Calculated properties

ZnFeNiO4 (space group Imma) / optB88-vdW / density of states within about 0.4 eV of the Fermi level 0.475 states/eV per atom / largest spin moment on one atom 1.339 μB
simple cubic bismuth (space group Pm-3m), starting from the Pm-3m structure / PBE (remark: doubtful) / density of states within about 0.4 eV of the Fermi level 0.578 states/eV per atom
dicalcium ruthenate (space group Cmce), uniaxially strained by +1.5% along [010], zero transverse strain / PBEsol / density of states within about 0.4 eV of the Fermi level 0.424 states/eV per atom / spin polarisation near the Fermi level -11.33 % / largest spin moment on one atom 0.876 μB / energy relative to the unstrained cell 1.467 meV/atom / uniaxial stress, positive in tension 2.968 GPa [lab value: Ca2RuO4 (Pbca): ordered moment 1.3 μB (for Ru, by neutron diffraction, on a powder)]
Ta5TiC6 (space group C2/m), biaxial ε∥ = -2.4%, (001) plane / PBEsol / density of states within about 0.4 eV of the Fermi level 0.301 states/eV per atom / energy relative to the unstrained cell 27.39 meV/atom / mean in-plane stress, positive in tension -17.43 GPa
Ti4Ir7Co (space group C2/m), P = 5 GPa / PBE / density of states within about 0.4 eV of the Fermi level 1.201 states/eV per atom
MoGeSi (space group Pnma) / r2SCAN / density of states within about 0.4 eV of the Fermi level 0.100 states/eV per atom
Pt5AgCu3Al3 (space group P2/m), (100) plane strained biaxially by -3%, remaining dimensions unchanged / PBEsol / density of states within about 0.4 eV of the Fermi level 0.206 states/eV per atom / energy relative to the unstrained cell 39.89 meV/atom / mean in-plane stress, positive in tension -16.48 GPa
TiVO4 (space group Pnc2), [001] axis strained uniaxially by -1% / r2SCAN / density of states within about 0.4 eV of the Fermi level 0.261 states/eV per atom / spin polarisation near the Fermi level 99.72 % / largest spin moment on one atom 1.022 μB / energy relative to the unstrained cell 0.854 meV/atom / uniaxial stress, positive in tension -2.514 GPa
TaReSi (space group Ima2), biaxial ε∥ = +1%, (100) plane / PBEsol / density of states within about 0.4 eV of the Fermi level 0.483 states/eV per atom / energy relative to the unstrained cell 3.042 meV/atom / mean in-plane stress, positive in tension 3.147 GPa
WNb3Se7Te (space group P3m1), (0001) plane strained biaxially by +1.5%, remaining dimensions unchanged / PBE+D3(BJ) (remark: doubtful) / density of states within about 0.4 eV of the Fermi level 0.590 states/eV per atom
WMo6C7 (space group Cm), biaxial ε∥ = -1%, (100) plane / revPBE / density of states within about 0.4 eV of the Fermi level 0.216 states/eV per atom
NbTi3Si8 (space group Pmm2), +2% uniaxial strain along [100], other dimensions held / PBE (remark: doubtful: the average over energy may be far from the value at the Fermi level itself, and can even change the other way) / density of states within about 0.4 eV of the Fermi level 0.345 states/eV per atom
Hf3Nb5N8 (space group Fmm2), biaxial ε∥ = +1.5%, (001) plane / PBE (remark: doubtful: the average over energy may be far from the value at the Fermi level itself, and can even change the other way) / density of states within about 0.4 eV of the Fermi level 0.336 states/eV per atom
Zr4VCr2N7 (space group C2/m), lattice fixed to that of Nb4VCr2N7 / r2SCAN / density of states within about 0.4 eV of the Fermi level 0.319 states/eV per atom / spin polarisation near the Fermi level 19.42 % / largest spin moment on one atom 2.231 μB
W2MoReS8 (space group P-6m2) / PBE+D3(BJ) / density of states within about 0.4 eV of the Fermi level 0.253 states/eV per atom
HfTa2NbO8 (space group Imm2), biaxial ε∥ = +1.6%, (100) plane / r2SCAN / density of states within about 0.4 eV of the Fermi level 0.289 states/eV per atom / energy relative to the unstrained cell 9.576 meV/atom / mean in-plane stress, positive in tension 8.016 GPa